Ge (P6_3/mmc, hexagonal), (0001) facet, 12.0 Å film
functional: DFT (PBEsol)
work function: 4.12 eV
observed: Ge (diamond, Fd-3m): work function 4.8 eV

ordered W0.5Mo0.5, (001)-oriented film, about 10 Å thick ({211} on the underlying cubic axes)
functional: DFT (PBE)
work function: 4.21 eV

CoCu (P-3m1, trigonal), (10-10) facet, 8.7 Å film
functional: RPBE
work function: 4.47 eV

GeSSe, Ta at the Ge position (Ta_Ge) (next to 2 S and 4 Se) in a sheet, 1 in 16
functional: DFT (PBEsol)
work function: 5.72 eV

ordered Si1.5Ge0.5C (P3m1, trigonal), (11-20) facet, 4.9 Å film
functional: DFT (PBEsol)
work function: 4.50 eV

Fe3SSe2 (P3m1, trigonal), 2D sheet, 1 layer
functional: DFT-LDA
remark: doubtful
work function: 4.74 eV

delta1-MoN, (11-20) facet, 7.2 Å film
functional: DFT (PBE)
work function: 4.33 eV
observed: MoN (phase not stated): work function 5.33 eV (capacitor top electrode material)

CoNi2Cu2 (I4/mmm, tetragonal), (110) facet, 7.0 Å film
functional: DFT (PBEsol)
work function: 4.83 eV

Ru2Ir, (0001)-oriented film, about 13 Å thick ({111} on the underlying cubic axes), with Co for the outermost Ru
functional: DFT (PBEsol)
work function: 4.92 eV

Cu2Al5 (P-1, triclinic), (010) facet, 11.3 Å film
functional: DFT-LDA
work function: 4.40 eV

BaSn (Cmcm, orthorhombic), (001) facet, 9.5 Å film
functional: DFT (PBE)
work function: 2.98 eV

CoNi2Al3 (P4/mmm, tetragonal), (110) facet, 8.0 Å film
functional: DFT (PBEsol)
work function: 4.85 eV

BiSbS3, neutral Sb vacancy (V_Sb) in a sheet, 20-atom cell
functional: PBE+D3
remark: doubtful
work function: 5.96 eV

WRuO4 (Cmmm), (010) surface, 6.8 Å film
functional: DFT (PBEsol)
work function: 5.47 eV

rhombohedral Bi, (10-11) facet, 18.6 Å film
functional: DFT (PBEsol)
work function: 4.27 eV
observed: Bi (R-3m): work function 4.17 eV (mean of literature values, contact potential)

Sn2AsPCl2 (Pm, monoclinic), 2D sheet, 3 layers
functional: SCAN
remark: doubtful
work function: 4.14 eV

TiTaSi4 (F222, orthorhombic), (110) facet, 8.3 Å film
functional: optB88-vdW
work function: 4.44 eV

Hf2TiN3 (I4/mmm, tetragonal), (001) facet, 6.7 Å film
functional: DFT (PBEsol)
work function: 2.43 eV

B2 AlPd (Pm-3m), (110) surface, 8.6 Å film
functional: DFT (PBE)
work function: 4.72 eV

SnO2, P substituting for O in a sheet, 12.5% P
functional: r2SCAN meta-GGA
remark: doubtful: the cells may be in different spin or electronic states, so their differences needn't come from the stated change
work function: 6.79 eV

CoV2Se4 (C2/m, monoclinic), (010) facet, 8.3 Å film
functional: r2SCAN meta-GGA
work function: 4.94 eV

2H-TaS2 (P6_3/mmc, hexagonal), 2D sheet, 4 layers
functional: r2SCAN meta-GGA
work function: 6.10 eV
observed: TaS2 (P63/mmc): work function 5.6 eV

Cd, (111)-oriented film, about 13 Å thick
functional: DFT (PBEsol)
work function: 4.16 eV

Li3Cd (Fm-3m, cubic), (110) facet, 9.3 Å film
functional: PBEsol+D3
work function: 3.34 eV